DFT results

| Formula | Space group | Case | Functional | Remark | Result | measured |
|---|---|---|---|---|---|---|
| YNi2Ga2C | P4/mmm | - | MACE-MPA-0 (machine-learned potential) | - | V/N 14.0 A^3/atom | - |
| Ge3SnSeTe3 | P4/mmm | - | DFT-r2SCAN | - | V/N 27.2 A^3/atom | - |
| Hf$_2$TiSiC$_4$ | P3m1, no. 156 | - | DFT-HSE06 | - | ΔH$_f$ -0.20 eV per atom | - |
| Mg$_2$GeSiAs$_4$ | I$\bar{4}$, no. 82 | lattice fixed to that of Mg$_2$SnSiAs$_4$ | DFT-HSE06 | - | calculated E$_g$ 1.60 eV | - |
| C15 TiCo$_2$ | Fd$\bar{3}$m, no. 227 | applied [001]–[110] shear of +5.4% | PET-MAD-S 1.6 (machine-learned potential) | without LO-TO splitting | highest-frequency Γ mode without LO–TO splitting 408 cm-1 | - |
| NbNi$_3$ | Pm$\bar{3}$m, no. 221 | - | RPA@PBEsol | doubtful: it includes the strain energy of another functional's geometry | ΔH$_f$ -0.10 eV per atom | NbNi3 (Pmmn): formation enthalpy = -130 kJ/mol (give or take 0.049, by calorimetry) |
| CaAuSi | P4/nmm, no. 129 | lattice fixed to that of CaRhSi | DFT-r2SCAN | - | calculated E$_g$ 0.00 eV | - |
| ordered AlSb$_{0.75}$As$_{0.25}$ | R$\bar{3}$m, no. 166 | - | r2SCAN+SOC | - | calculated E$_g$ 0.00 eV | - |